{"compound": "Cd2Zn2S3Se", "space_group": "Pm", "method": "PET-OMAD-S+D3(BJ) (machine-learned potential)", "atomic volume [A^3/atom]": 22.0}
{"compound": "Nb2W2Mo", "space_group": "I4/mmm", "method": "PBE", "atomic volume [A^3/atom]": 16.8}
{"compound": "ordered SrZr0.5Ti0.5O3", "space_group": "Amm2, no. 38", "method": "MACE-MPA-0 (machine-learned potential)", "atomic volume [A^3/atom]": 13.8}
{"compound": "BrCsI2Sn perovskite", "space_group": "P4/mmm, no. 123", "method": "r²SCAN", "atomic volume [A^3/atom]": 45.5}
{"compound": "N2NbZr", "space_group": "P-6m2, no. 187", "method": "PBEsol", "atomic volume [A^3/atom]": 13.0}
{"compound": "wurtzite AlP", "space_group": "P63mc", "method": "r²SCAN", "atomic volume [A^3/atom]": 20.5}
{"compound": "Cu2Ti3TeP6O24", "space_group": "R3", "method": "PET-MAD-S 1.6+D3(BJ) (machine-learned potential)", "atomic volume [A^3/atom]": 12.6}
{"compound": "Cd5S2Se2Te", "space_group": "I-4m2", "method": "optB88-vdW", "atomic volume [A^3/atom]": 29.3}
{"compound": "HfO9Pb3Sn2", "space_group": "P4/mmm, no. 123", "method": "SevenNet-l3i5 (machine-learned potential)", "atomic volume [A^3/atom]": 14.1}
{"compound": "cubic perovskite lanthanum aluminate", "system": "+1.5% (001) biaxial strain", "method": "PBEsol", "atomic volume [A^3/atom]": 11.0, "measured": "unstrained LaAlO3 (Pm-3m): volume = 11.11 Å³/atom (diffraction)"}
{"compound": "IrOTe", "space_group": "P3m1", "method": "r2SCAN+rVV10", "atomic volume [A^3/atom]": 16.9}
{"compound": "ScInAl2O6", "space_group": "R3", "system": "+1% biaxial strain in the (10-10) plane", "method": "PBEsol", "atomic volume [A^3/atom]": 10.1}
{"compound": "MnCl2 (manganese(II) chloride)", "space_group": "P-3m1, no. 164", "method": "rev-vdW-DF2", "remark": "not the ground state", "atomic volume [A^3/atom]": 22.3}
{"compound": "Cd3ZnTe2Se2", "space_group": "Cmm2", "system": "+1.5% uniaxial strain along [010]", "method": "PET-OMAD-S (machine-learned potential)", "atomic volume [A^3/atom]": 29.6}
{"compound": "Ag3Al2Ni3", "space_group": "Pmm2, no. 25", "system": "-2% (001) biaxial strain", "method": "PBE", "atomic volume [A^3/atom]": 14.0}
{"compound": "ε-Ag3Sn", "method": "PBE", "atomic volume [A^3/atom]": 19.4, "measured": "volume = 18.49 Å³/atom (diffraction)"}